Computed values

With PBEsol, we obtain for NbTi2MoN4 (P4/mmm) an atomic volume of 10 Å³ per atom.
With PET-OMat-S (machine-learned potential), we obtain for ZnGeN2 (Ima2) an atomic volume of 14 Å³ per atom. Measurements on ZnGeN2 (Pna21) find a volume of 11.40 Å³/atom (diffraction).
Calculations on Bi4MnGa7O18 (P2) with PBE+U yield a ΔHf of -2.0 eV per atom.
With PBEsol, we obtain for TaTi2VSi4 (Pmm2) (at 8 GPa) an atomic volume of 14 Å³ per atom.
With rev-vdW-DF2, we obtain for K2SiO3 (C2/c) (on the lattice of K2CO3) an electron effective mass of 0.53 m_0.
Calculations on RbKTe3 (Cmc21) with r²SCAN yield a density of 4.182 g/cm³, an average nearest-neighbor distance of 3.146 Å, a lattice constant a of 8.575 Å, a lattice constant b of 11.31 Å, a unit-cell parameter c of 8.310 Å and a mean distance between the Te site and its first-shell neighbors of 2.813 Å.
With HSEsol, we obtain for Y2SeTe2 (P-6m2) a computed band gap of 1.3 eV.
With r²SCAN, we obtain for Sc2AlP3 (P-6m2) (at 7.5 GPa) a lattice constant a of 3.595 Å, a unit-cell parameter c of 9.198 Å, a density of 3.384 g/cm³, an average nearest-neighbor distance of 2.566 Å, a shortest Al–neighbor distance in the first coordination shell of 2.527 Å and a longest Al–X distance (X = first-shell neighbor) of 2.527 Å.
Calculations on KLiPbN2 (P-4m2) with PBE yield a lowest ω_opt(Γ) (< 0 if imaginary) of 69.40 cm⁻¹.
Calculations on CoHgPb4 (I422) with PBE yield an electronic DOS in a window of about ±0.2 eV centered on the Fermi energy of 0.891 states/eV per atom, a spin polarization around the Fermi energy of -51.17 % and a largest single-site spin moment (m_max) of 1.426 Bohr magnetons.
With PBE+D3(BJ), we obtain for SiO2 (P6222) (+0.75% biaxial strain in the (10-10) plane) (remark: doubtful) a hole conductivity effective mass (directional harmonic mean) of 2.843 m_0.
With PET-MAD-S 1.6 (machine-learned potential), we obtain for PbSi4CGe4 (R3m) a Voigt–Reuss–Hill shear modulus of 19.09 GPa, an E_VRH of 50.71 GPa, an elastic stiffness coefficient c11 of 115.2 GPa, an elastic stiffness coefficient c12 of 38.01 GPa, an elastic stiffness coefficient c13 of 23.39 GPa and an elastic stiffness coefficient c33 of 64.86 GPa.
With r²SCAN, we obtain for Sn5Si7 (Cm) a shortest Si–neighbor distance in the first coordination shell of 2.361 Å and a longest Si–X distance (X = first-shell neighbor) of 2.631 Å.
With r²SCAN, we obtain for NaNbO3 (R3m) (+3.6% biaxial strain in the (11-20) plane) a computed band gap of 2.9 eV. Experiment gives unstrained NaNbO3 (Pbcm) a band gap of 3.26 eV.
Calculations on fcc Pt with SCAN yield an electronic DOS in a window of about ±0.2 eV centered on the Fermi energy of 1.619 states/eV per atom and a ⟨vF⟩ of 4.678 10⁵ m/s.
With PET-OMat-S (machine-learned potential), we obtain for Au2ZnSnTe4 (I-42m) (remark: without LO-TO splitting) a highest-frequency Γ mode without LO–TO splitting of 163 cm⁻¹.
With PBEsol, we obtain for SnV3Ge4 (P-43m) a computed band gap of 0.0 eV.
Calculations on ordered Sn0.5Si0.5O2 (Ima2) with rigid-ion Morse (force field) yield a lowest ω_opt(Γ) (< 0 if imaginary) of -89.74 cm⁻¹.
With PET-OMat-S (machine-learned potential), we obtain for Ni7Si4 (P-6m2) a ΔHf of -0.5 eV per atom.
Calculations on Li2PbMgP2O8 (P-3) (+1.6% uniaxial strain along [11-20]) with CHGNet 0.3.0 (machine-learned potential) yield an atomic volume of 11 Å³ per atom.
Calculations on TaNbCo4 (F-43m) (no spin) with PBEsol yield a lattice constant a of 6.636 Å, a density of 11.58 g/cm³ and an average nearest-neighbor distance of 2.478 Å.
With PBE, we obtain for ordered Ta0.5Nb0.5P (P-6m2) an electronic DOS in a window of about ±0.2 eV centered on the Fermi energy of 0.179 states/eV per atom, a ⟨vF⟩ of 3.769 10⁵ m/s, a Voigt–Reuss–Hill shear modulus of 120.9 GPa, an E_VRH of 300.0 GPa, an elastic stiffness coefficient c11 of 278.5 GPa and an elastic stiffness coefficient c12 of 111.7 GPa.
With PBEsol, we obtain for TaSTe (F-43m) (remark: doubtful) an electronic DOS in a window of about ±0.4 eV centered on the Fermi energy of 0.644 states/eV per atom.
Calculations on NbP (P63/mmc) with PET-OMAD-S (machine-learned potential) (remark: doubtful: it relaxed to a cell whose proportions differ from the given one's by over 8%) yield an atomic volume of 16 Å³ per atom.